Calculated properties

[GW (G0W0 from r2SCAN)] spinel ZnGa2O4: computed band gap Eg = 4.98 eV
[DFT (PBEsol)] Nb9AuIn [R3m]: computed band gap Eg = 0.00 eV
[HSE06 hybrid DFT] PdPtSe2 [P42/m, tetragonal]: computed band gap Eg = 0.56 eV
[HSE06 hybrid DFT] Ca2Ge3Cl2F12 [P1]: computed band gap Eg = 4.92 eV
[HSE06 hybrid DFT] ordered LaScTe0.5Se2.5 [Amm2, orthorhombic]: computed band gap Eg = 0.64 eV
[DD-r2SCANH with spin-orbit coupling] NaCaI3 [R3c, rhombohedral]: computed band gap Eg = 6.05 eV
[r2SCAN+rVV10] TlAgTe [Pnma, orthorhombic]: computed band gap Eg = 0.84 eV
[r2SCAN meta-GGA] Mg5Hf7Zr2N14 [C2/m, monoclinic]: computed band gap Eg = 0.00 eV
[r2SCAN meta-GGA] Ba3Ga2Ge4 [I41/amd]: computed band gap Eg = 0.00 eV
[DD-RSH-CAM with spin-orbit coupling] Ga15P5Se11 [Cm, monoclinic]: computed band gap Eg = 1.61 eV
[HSE06 hybrid DFT] thoreaulite (SnTa2O6): computed band gap Eg = 3.06 eV
[r2SCAN meta-GGA] LiNiF3 [R-3c, rhombohedral]: computed band gap Eg = 3.43 eV
[HSE06 hybrid DFT] HgGa2S2 [R-3m, rhombohedral]: computed band gap Eg = 1.49 eV
[HSE06 hybrid DFT] TlInS2 [R-3m]: computed band gap Eg = 1.29 eV [measured: TlInS2 (C2/c): band gap 2.2 eV (indirect)]
[HSE06 hybrid DFT] RuAsSe [P21]: computed band gap Eg = 1.70 eV
[HSE06 hybrid DFT] Al5Sb3Te3 [Pmm2, orthorhombic]: computed band gap Eg = 1.50 eV
[r2SCAN+rVV10] Ta(AsO3)(TeO3) [P21, monoclinic]: computed band gap Eg = 3.71 eV
[HSE06 hybrid DFT] Cs2PbSnBi2 [P212121]: computed band gap Eg = 1.43 eV
[HSE06 hybrid DFT] CdZn2I6 [Fdd2, orthorhombic]: computed band gap Eg = 4.03 eV
[HSE06 hybrid DFT] Hg2SnSe4 [P212121, orthorhombic]: computed band gap Eg = 0.87 eV
[HSE06 hybrid DFT] ZnB2S4 [I-4]: computed band gap Eg = 3.70 eV
[HSE06 hybrid DFT] La2W2O9 [I213, cubic]: computed band gap Eg = 4.52 eV
[HSE06+D3] Bi2OS2 [P4/nmm, tetragonal]: computed band gap Eg = 1.21 eV [measured: band gap 0.99 eV (tetragonal layered, CeOBiS2 type, powder, diffuse reflectance)]
[DD-r2SCANH with spin-orbit coupling] TlInF6 [Pmn21, orthorhombic]: computed band gap Eg = 6.20 eV
[r2SCAN meta-GGA] Mg5SiO4 [R-3m, rhombohedral]: computed band gap Eg = 0.00 eV
[HSE06 hybrid DFT] ZnBeTe2 [P3m1, trigonal]: computed band gap Eg = 2.40 eV
[HSE06 hybrid DFT] YTiRuO6 [C2/m]: computed band gap Eg = 2.71 eV
[HSE06 hybrid DFT] Cd2Hf2(CN2)3N2 [R-3m, rhombohedral]: computed band gap Eg = 3.74 eV
[r2SCAN meta-GGA] Na5Tb4Si4O16F [I-4, tetragonal] (remark: 4f levels left out): computed band gap Eg = 5.63 eV
[HSE06 hybrid DFT] BaSrHgSn [P4/nmm, tetragonal]: computed band gap Eg = 0.36 eV
[HSE06 hybrid DFT] ScHS [P-6m2, hexagonal]: computed band gap Eg = 1.71 eV
[HSE06 hybrid DFT] LiZrNiIn [F-43m, cubic]: computed band gap Eg = 0.83 eV